Simulation summary

At the BEEF-vdW level, Lu5In3 (space group P63/mcm) shows a formation enthalpy of -0.29 eV per atom. As measured, Ti2O3 (R-3c) has a longitudinal speed of sound of 8.523 km/s (α-Al2O3 type, 300 K, Hill average of single-crystal constants, ultrasonic pulse), a transverse speed of sound of 4.543 km/s (α-Al2O3 type, 296 K, Hill average of single-crystal constants, ultrasonic pulse) and a Debye temperature of 674 K (corundum, calorimetric). According to rVV10, corundum-type Ti$_2$O$_3$ (space group R$\bar{3}$c) has a longitudinal acoustic velocity (v$_L$) of 8.57 km s⁻¹, a transverse sound speed c$_T$ of 4.36 km s⁻¹ and a Debye temperature (Θ$_D$) of 661 K. According to r2SCAN0, ScF$_3$ (space group Pm$\bar{3}$m) has an isotropic modulus of rigidity of 45.4 GPa, an isotropic Young's modulus of 119 GPa, an isotropic Poisson's ratio of 0.307, an elastic constant C$_{11}$ of 269 GPa, an elastic constant C$_{12}$ of 19.5 GPa and an elastic constant C$_{13}$ of 19.5 GPa. When ZnF2 (P42/mnm) is measured, the refractive index is 1.497 (rutile, single crystal). At the HSEsol level, rutile ZnF2 (space group P42/mnm) (remark: of the electrons alone, at long wavelengths) shows a refractive index n of 1.53 and a birefringence of 0.0315. At the r2SCAN+D4 level, CaPtO3 (space group Cmcm) shows a formation enthalpy of -1.82 eV per atom. Experiment gives MgS (Fm-3m) a volume of 17.61 Å³/atom (diffraction). At the GGA-PBEsol level, rock-salt MgS shows an atomic volume of 17.4 Å3/atom. According to optB86b-vdW, gamma-Ni$_{31}$Si$_{12}$ has a total magnetic moment per atom of 0.00 μB/atom. Experimentally, B4C (R-3m) has a shear modulus of 182 GPa (300 K), a Young's modulus of 445 GPa (298 K, average of two sources) and a Poisson's ratio of 0.21. According to RPBE, B$_4$C (space group Cm) has an isotropic modulus of rigidity of 196 GPa, an isotropic Young's modulus of 457 GPa and an isotropic Poisson's ratio of 0.168.